DFT results

compound & symmetry & method & formation energy per atom [eV/atom] & observed \\
\hline
ZnAl & P63/mmc & r²SCAN & 0.02 & - \\
gallium oxide & I4/mmm, #139 & r2SCAN+rVV10 & -1.79 & Ga2O3 (C2/m): formation enthalpy = -1089 kJ/mol, or -2.257 eV/atom (298.15 K) \\
La₃N₆Nb₂ & I4/mmm, #139 & DFT-LDA & -1.63 & - \\
SeTeTi & P3m1, #156 & r2SCAN+D4 & -1.07 & - \\
OsAl & Pm-3m & r²SCAN & -0.44 & formation enthalpy = -77 kJ/mol (powder, direct synthesis calorimetry) \\
ordered K₀.₅Li₀.₅BiO₃ & P3̄1m, #162 & HSE06+D3 & -1.18 & - \\
BeK₂O₄Zn₂ & P1̄, #2 & r²SCAN & -1.85 & - \\
CsLuO₂ & P6₃/mmc, #194 & r2SCAN+rVV10 & -2.95 & - \\
BaBe₄O₅ & C2/m, #12 & r²SCAN & -2.82 & - \\
K₅P₂Zn & R3̄m, #166 & r²SCAN & -0.30 & - \\
HfSi2 & Fddd & r²SCAN & -0.48 & - \\
As₂CsRu₂ & I4/mmm, #139 & GGA-PBE & -0.39 & - \\